Th(C₂O₄)₂·4H₂O [C2/c] was studied in r²SCAN+rVV10, where its average atomic basin volume of thorium from Bader analysis equals 16.5 Å³, its average atomic basin volume of hydrogen from Bader analysis equals 1.8 Å³, its average atomic basin volume of carbon from Bader analysis equals 5.3 Å³ and its average atomic basin volume of oxygen from Bader analysis equals 16.3 Å³.

As measured, GdAs (Fm-3m) has a formation enthalpy of -74.4 kcal/mol (NaCl structure). GdAs [Fm-3m] was studied in r²SCAN+rVV10, where its ΔHf equals -1.76 eV atom⁻¹.

Within r²SCAN+SOC, CsRbCaH₄ [I4mm] is found to have a VB spin splitting of 28 meV, a valence-band linear Rashba/Dresselhaus spin-splitting coefficient of 0.12 eV Å and an energy separation of the spin-split conduction bands of 3 meV.

Within r²SCAN+rVV10, Ba₆Sn₂OS [Fm-3m] is found to have a Ba 5d projected DOS at the Fermi level (states/eV per Ba atom) of 0.030, a Sn 5s projected DOS at the Fermi level (states/eV per Sn atom) of 0.00, a Sn 5p projected DOS at the Fermi level (states/eV per Sn atom) of 0.004, an O 2p projected DOS at the Fermi level (states/eV per O atom) of 0.00 and a S 3p projected DOS at the Fermi level (states/eV per S atom) of 0.00.

BaIn₂Ga₂ [I4/mmm] was studied in r2SCAN meta-GGA, where its mean Bader effective charge QB of Ba equals 1.23 e, its mean Bader effective charge QB of In equals -0.15 e and its mean Bader effective charge QB of Ga equals -0.47 e.

Within r²SCAN+rVV10, C₇H₁₄O₆P₂ [C2/c] is found to have an electron effective mass of 1.10 m₀.

Measurements on AlF3 (R-3c) find a bulk modulus of 53.06 GPa (powder, 295 K, diamond-anvil X-ray diffraction). Within r2SCAN meta-GGA, aluminium fluoride [Cmmm] is found to have a rate of change of the band gap with pressure of 59.3 meV/GPa, a calculated slope of Eg versus the natural logarithm of volume of -4.67 eV and a bulk modulus of elasticity of 78.7 GPa.

V₆Mo₅Cr [Cmmm] was studied in r2SCAN meta-GGA, where its ΔHf equals -0.09 eV atom⁻¹.